With r2SCAN meta-GGA, we obtain for CeB2C2 in P4/mbm a largest atomic moment of 0.80 μB, a magnetisation of 0.00 T and a size of the spin polarisation at Fermi level of 0.0 %. Measurements on it find an ordered moment of 1.5 μB (for Ce, 4.7 K, neutron powder diffraction).

With HSE06 hybrid DFT, we obtain for tetragonal Ag₂F (disilver monofluoride) in #115 a calculated band gap of 0.0 eV. In the lab, Ag2F (P-3m1) shows a band gap of 0 eV (a metal, no gap).